Calculated properties

We ran LDA on Ru4NiPd3Si4 [I-42m] and found that its magnetic moment is 0.0 μB/atom.
When monoclinic Au₃AgLi₄S₄ [C2/m] is calculated with WC (remark: doubtful: it includes the strain energy of another functional's geometry), the enthalpy of formation is -0.7 eV atom⁻¹.
We ran LDA on Zr3Pt3Ge2C [I-4m2] and found that its V/N is 18 Å3/atom.
We ran LAK on tetragonal SnAu [I4/mmm] (remark: doubtful: it includes the strain energy of another functional's geometry) and found that its enthalpy of formation is 0.1 eV atom⁻¹. In the lab, SnAu (P63/mmc) shows a formation enthalpy of -30.5 kJ/mol (at 273 K, by metal solution calorimetry).
We ran r2SCAN on TaCr2Mn [F-43m] (-1.2% biaxial strain in the (111) plane) and found that its lowest zone-center optical phonon frequency (negative if imaginary) is 228.5 cm⁻¹.
We ran PBEsol on orthorhombic IrTi₂Si₅ [C222] and found that its lowest zone-center optical phonon frequency (negative if imaginary) is 115.5 cm⁻¹, its λ is 0.913 and its electron mean free path at room temperature is 2.461 nm.
We ran r2SCAN on orthorhombic ordered Cd₀.₅Zn₀.₅Se₀.₅Te₀.₅ [I2₁2₁2₁] (external pressure of 6 GPa) and found that its lowest zone-center optical phonon frequency (negative if imaginary) is 31.77 cm⁻¹.
We ran BEEF-vdW on Ge3Si2C [I-4m2] and found that its θD from the mean sound velocity is 482.4 K.
We ran r2SCAN on orthorhombic ordered Ba₀.₅Ca₀.₅BiO₂I [Amm2] (ε_biax = +1% in the (001) plane) and found that its V/N is 24 Å3/atom.
When tetragonal SiO₂ (silicon(IV) oxide) [I4̄2d] (+1% strain applied along the [110] axis) is calculated with BKS (force field) (remark: doubtful), the V/N is 17 Å3/atom. When unstrained SiO2 (P3221) is measured, the volume is 12.55 Å³/atom (diffraction).
We ran PBEsol on tetragonal ordered Mg₀.₂₅Hg₀.₂₅Zn₀.₅Te [I4̄2m] and found that its reciprocal of the direction-averaged inverse hole effective mass is 0.190 m₀, its Hill shear modulus is 17.10 GPa, its Young's modulus (Voigt–Reuss–Hill average) is 45.42 GPa, its C11 is 56.99 GPa and its C12 is 36.25 GPa.
We ran PBEsol on orthorhombic Ni₂Ti [Cmcm] (-1% strain applied along the [010] axis) and found that its V/N is 12 Å3/atom.
We ran PBEsol on monoclinic Ba₄Se₃SI₄ [C2] (remark: doubtful) and found that its low-frequency dielectric constant is 9.
We ran SevenNet-0 (machine-learned potential) on tetragonal SnIn₂CdSr [I4mm] (remark: without LO-TO splitting) and found that its highest optical phonon frequency at Γ is 146 cm⁻¹.
When trigonal ordered Ga₀.₆₂₅Al₀.₃₇₅Sb [P3m1] is calculated with PET-OMat-S (machine-learned potential), the Hill shear modulus is 27.70 GPa, the Young's modulus (Voigt–Reuss–Hill average) is 68.92 GPa, the C11 is 84.95 GPa, the C12 is 29.99 GPa, the C13 is 19.84 GPa and the C33 is 94.84 GPa.
We ran rVV10 on tetragonal NbSn₂Te₂ [I4/mmm] and found that its bulk modulus K is 42 GPa.
We ran PBEsol on rhombohedral InGa₄AsBi₄ [R3m] and found that its enthalpy of formation is 0.0 eV atom⁻¹.
We ran PBEsol on orthorhombic Ni₃MnLu₂Ge₄ [C222] and found that its calculated density is 9.515 g/cm3, its average distance from each atom to its closest neighbor is 2.454 angstrom, its cell length a is 5.555 angstrom, its unit-cell edge length b is 9.853 angstrom, its c lattice constant is 5.557 angstrom and its average nearest-neighbor distance around Mn (CN = 4) is 2.305 angstrom.
We ran BEEF-vdW on rhombohedral SnMg₃Te₄ [R3̄m] and found that its computed bandgap is 0.0 eV.
When cotunnite-type CaH2 [Pnma] is calculated with WC, the computed bandgap is 2.9 eV.
We ran PBEsol on tetragonal ZnY₅ [P4/mmm] and found that its electrical resistivity at 300 K is 66 micro-ohm cm.
When orthorhombic ordered LaPtSb₀.₂₅P₀.₇₅ [Imm2] is calculated with MACE-MPA-0 (machine-learned potential), the V/N is 22 Å3/atom.
We ran r2SCAN on orthorhombic Zn₃Se₂O [Cmc2₁] and found that its enthalpy of formation is -1.0 eV atom⁻¹.
When trigonal PbCoRuO₆ [P312] (external pressure of 2 GPa) is calculated with PBEsol (remark: without LO-TO splitting), the highest optical phonon frequency at Γ is 663 cm⁻¹.
When chalcopyrite CuAlSe2 [I-42d] is calculated with r2SCAN (remark: without LO-TO splitting), the highest optical phonon frequency at Γ is 367 cm⁻¹.
When tetragonal IrCo₃Nb₄ [I4/mmm] (-3% strain applied along the [110] axis) is calculated with LDA, the computed bandgap is 0.0 eV.
When tetragonal NiCoLaB₂ [I4̄m2] is calculated with HSE06, the bulk modulus K is 144 GPa.
We ran PET-OMat-S (machine-learned potential) on tetragonal Ag₂LaMg₂ [I4/mmm] and found that its enthalpy of formation is -0.3 eV atom⁻¹.
When half-Heusler IrNbGe is calculated with PBEsol, the lowest zone-center optical phonon frequency (negative if imaginary) is 200.1 cm⁻¹ and the linear birefringence (e-ray index minus o-ray index) is 0.000.
When tetragonal Al₃Ru₂Cd [P4/mmm] is calculated with PBEsol, the enthalpy of formation is -0.4 eV atom⁻¹.
When monoclinic Rb₂SiF₂Cl₄ [C2/m] is calculated with PBEsol, the V/N is 25 Å3/atom.
When orthorhombic Ga₂PdLaSi [Imm2] is calculated with r2SCAN (remark: without LO-TO splitting), the highest optical phonon frequency at Γ is 323 cm⁻¹.